First-principles data

Within PBEsol, F1 H6 Na1 O6 Te1 (R3) is found to have a calculated smallest valence-to-conduction band gap at the same k-point of 3.720 eV.
Ge1 Si1 Ti1 (C2/m) (-1.2% biaxial strain in the (001) plane) was studied in PET-OMat-S (machine-learned potential), where its E_strained − E_unstrained equals 2.668 meV per atom and its avg. in-plane stress (+ = tension) equals -2.392 GPa.
Within PBE+D3(BJ), Pt1 S2 (P3̄m1) (+0.8% biaxial strain in the (0001) plane) is found to have a volume of 17.3 Å^3/atom. As measured, unstrained Pt1 S2 (P-3m1) has a volume of 18.26 Å³/atom (diffraction).
Within PBE+D3(BJ), Bi1 F3 (P6₃/mmc) is found to have a volume of 13.0 Å^3/atom. Measurements on Bi1 F3 (Fm-3m) find a volume of 12.09 Å³/atom (295 K, diffraction).